In the lab, bulk TaCaNO2 (perovskite, Pnma) shows a band gap of 2.4 eV. At the r2SCAN+D3(BJ) level, a TaCaNO2(100) slab (I4/mcm) (5.4-Å-thick slab) shows a calculated E$_g$ of 2.81 eV.
At the HSE06 level, the (001) Tl$_2$CdGeS$_4$ surface (#121) (9.7 Å film) shows a calculated E$_g$ of 0.21 eV.
At the TM level, a sheet of SnPt$_2$S$_2$Se$_4$ (#12) (1 layer) shows a calculated E$_g$ of 1.56 eV.
According to optB88-vdW, the (001) PtCu$_2$ surface (#141) (5.6 Å film) has a calculated E$_g$ of 0.00 eV.
At the r²SCAN level, the (100) surface of RbMgMnCl6 (C2) (6.5 Å film) shows a calculated E$_g$ of 1.22 eV.
According to HSE06, the (11-20) surface of Y4PdCu2Zn (R-3m) (9.8 Å film) has a calculated E$_g$ of 0.00 eV.
Experiment gives BaPb3 (R-3m) a band gap of 0 eV (a metal, no gap). According to LDA, BaPb3 (R-3m) has a calculated E$_g$ of 0.00 eV.
According to HSE06, Ta$_3$WC$_4$ (#12) has a calculated E$_g$ of 0.00 eV.
At the AM05 level, Cu3AgBi2O6 (P21/c) shows a calculated E$_g$ of 0.00 eV.
According to LDA, the (100) TaIrZn$_2$ surface (#119) (10.4 Å film) has a calculated E$_g$ of 0.00 eV.
According to GGA-PBEsol, the (11-20) Zr$_2$Zn$_2$GaAl surface (#187) (8.5 Å film) has a calculated E$_g$ of 0.00 eV.
At the HSE06 level, CaPd$_4$Ga$_2$Al (#166) shows a calculated E$_g$ of 0.00 eV.
Measurements on bulk Cs2AgBiCl6 (cubic double perovskite, Fm-3m) find a band gap of 2.77 eV (powder, optical absorption). At the r²SCAN level, the (100) surface plane of caesium silver bismuth chloride (Cs$_2$AgBiCl$_6$) (#87) (3.8 Å film) (remark: doubtful: so small a gap may close between the k-points) shows a calculated E$_g$ of 0.02 eV.
At the optB86b-vdW level, MnAlSi (#129) shows a calculated E$_g$ of 0.00 eV.
At the HSE06 level, ordered Pt$_2$Al$_{1.5}$In$_{1.5}$ (#8) shows a calculated E$_g$ of 0.00 eV.
At the HSE06 level, the (001) WP$_4$ surface (#15) (5.4 Å film) shows a calculated E$_g$ of 0.00 eV.
At the r²SCAN level, BaPd$_2$Sn$_2$ (#129) shows a calculated E$_g$ of 0.00 eV.
At the r²SCAN level, a Ga4Mn2Y(101) slab (I4/mmm) (4.0-Å-thick slab) shows a calculated E$_g$ of 0.00 eV.
At the HSE06 level, the (001) ScMnGe surface (#139) (6.7 Å film) shows a calculated E$_g$ of 0.00 eV.
At the HSE06 level, the (110) AuCu$_2$Zn surface (#47) (4.4 Å film) shows a calculated E$_g$ of 0.00 eV.
At the HSE06 level, Zr$_4$SnPN$_2$ (#187) shows a calculated E$_g$ of 0.00 eV.
According to GGA-PBEsol, the (10-10) surface of HfV2B6 (P6/mmm) (13.7 Å film) has a calculated E$_g$ of 0.00 eV.
According to r²SCAN, the (100) surface of PuOCl (P4/nmm) (3.9 Å film) has a calculated E$_g$ of 0.42 eV.
According to r2SCAN+D3(BJ), H$_3$CdSI$_3$ (#1) has a calculated E$_g$ of 2.66 eV.